When double perovskite Ba2CaMoO6 ((001) in-plane biaxial strain of +1.5%) is calculated with HSE06@PBE, the theoretical band gap is 3.79 eV.
We ran DFT-PBE on Pb2ZrTiO6 in Pmm2 (+4.5% shear strain between [001] and [100]) and found that its theoretical band gap is 2.57 eV.
When β-tin-type InSb ((001) in-plane biaxial strain of -0.8%) is calculated with DFT-r2SCAN, the theoretical band gap is 0.00 eV. When unstrained InSb (sphalerite, F-43m) is measured, the band gap is 0.18 eV (at Γ).
We ran DFT-PBEsol on monoclinic ordered SnS1.25Se0.75 in Cm ((001) in-plane biaxial strain of -1.5%) and found that its theoretical band gap is 0.42 eV. Experimentally, unstrained SnS1.25Se0.75 (alloy, P-3m1) has an optical gap of 1.71 eV (300 K, piezoreflectance).
We ran DFT-r2SCAN on monoclinic Fe3Co5 in Pm and found that its theoretical band gap is 0.00 eV.
We ran DFT-HSE06 on monoclinic Cs2SiSe3 in C2/m ([001]–[010] shear strain: +5.4%) and found that its theoretical band gap is 3.13 eV.
When orthorhombic ordered Sn0.5Si0.5O2 in Cmmm ((001) in-plane biaxial strain of -1%) is calculated with GW (G0W0 from PBE), the theoretical band gap is 4.39 eV.
We ran DFT (LDA) on La4MgOS6 in P63mc (+1% uniaxial strain along [0001]) and found that its theoretical band gap is 2.77 eV.